crystal; symmetry; case; experiment; functional; remark; result
orthorhombic MgY5Mn3Ni3; Imm2; -; -; DFT-r2SCAN; doubtful: it includes the strain energy of another functional's geometry; formation energy -0.04 eV atom⁻¹
cubic Ba2GaTaO6; Fm-3m; -; -; SevenNet-l3i5 (machine-learned potential); -; bulk modulus K 148 GPa
BaPdS2; Cmcm; -2% biaxial strain in the (001) plane; -; DFT-PBEsol; -; "ΔE vs. the undeformed cell 7.401 meV/atom; average in-plane stress (tensile positive) -2.416 GPa"
orthorhombic Na2MnS2; Ibam; -; -; PET-OMat-S (machine-learned potential); not the ground state; V/N 22.1 A^3/atom
orthorhombic MgCu2SiS4; Pmn2_1; +1.5% equibiaxial strain in (100); unstrained MgCu2SiS4 (Pmn21): band gap = 3.2 eV (powder, UV/Vis/NIR diffuse reflectance); CAM-B3LYP; -; calculated smallest direct gap 5.997 eV
Cr3Si-type Nb3Si; -; +1.2% equibiaxial strain in (111); -; DFT-r2SCAN; -; "density of states N(E) averaged over approximately E_F ± 0.2 eV 1.283 states/eV per atom; ΔE vs. the undeformed cell 3.646 meV/atom; average in-plane stress (tensile positive) 3.090 GPa"
tetragonal In2Cu2Sn3; I4/mmm; -; -; DFT-r2SCAN; -; density of states N(E) averaged over approximately E_F ± 0.2 eV 0.424 states/eV per atom
La4RhAg3; Pmm2; -; -; r²SCAN+D3(BJ); -; V/N 27.0 A^3/atom
rock-salt NpBi; -; -; -; HSE12s; -; calculated energy gap 0.00 eV
orthorhombic V2Pt3; Cmcm; at the lattice parameters of V2Ni3; -; PBEsol+SOC; -; density of states N(E) averaged over approximately E_F ± 0.2 eV 0.712 states/eV per atom
trigonal GeTeSe; P-3m1; -; -; r²SCAN+rVV10; -; formation energy -0.02 eV atom⁻¹
Sc4AsSe4; C2/m; -; -; PET-OMAD-S (machine-learned potential); -; formation energy -1.70 eV atom⁻¹
tetragonal CdCoSe2; P-4m2; -; -; r²SCAN+SOC; "not the ground state; doubtful: the gap is so narrow that the bands may be inverted"; average electron effective mass 1.07 m₀
ZrSi5Ge6; P3m1; -; -; MS2; -; density of states N(E) averaged over approximately E_F ± 0.4 eV 0.211 states/eV per atom
AgInSn; C2/m; -1% uniaxial strain along [001]; -; DFT-HSE06; doubtful: it relaxed to a cell whose proportions differ from the given one's by over 8%; "density of states N(E) averaged over approximately E_F ± 0.2 eV 0.399 states/eV per atom; ΔE vs. the undeformed cell 0.360 meV/atom; uniaxial stress (tension positive) -0.412 GPa"
tetragonal Cs2Cd2PBi; P4mm; -; -; DFT-PBEsol; -; V/N 32.8 A^3/atom
monoclinic Ba2InGaO5; Cm; +1% biaxial strain parallel to (001), zero out-of-plane strain; -; DFT-r2SCAN; -; "hole effective mass m_h* harmonically averaged over directions 3.373 m₀; ΔE vs. the undeformed cell 1.953 meV/atom; average in-plane stress (tensile positive) 2.242 GPa"
trigonal ordered WReS2.5Te1.5; P3m1; +1% equibiaxial strain in (0001); -; rev-vdW-DF2; -; V/N 20.3 A^3/atom
tetragonal HgGaC4N4S4; I-4; -; -; MACE-MPA-0 (machine-learned potential); doubtful: it relaxed to a cell whose proportions differ from the given one's by over 8%; formation energy 0.03 eV atom⁻¹
rhombohedral Pd3Ni3Ag2AuSn6; R3; -1% equibiaxial strain in (10-10); -; DFT-HSE06; -; V/N 17.8 A^3/atom
trigonal Ca3SrTa2O9; P-3m1; -; -; DFT-HSE06; -; calculated energy gap 4.60 eV
Heusler MnCo2Si; -; +2.4% equibiaxial strain in (001); unstrained MnCo2Si (Fm-3m): volume = 11.09 Å³/atom (diffraction); DFT-PBEsol; -; V/N 11.0 A^3/atom
tetragonal Ti4CuNi; P4/mmm; -; -; DFT-r2SCAN; -; formation energy -0.21 eV atom⁻¹
tetragonal Nb2Ni; P4/nmm; at the lattice parameters of Nb2Pd; -; DFT-r2SCAN; -; density of states N(E) averaged over approximately E_F ± 0.2 eV 0.998 states/eV per atom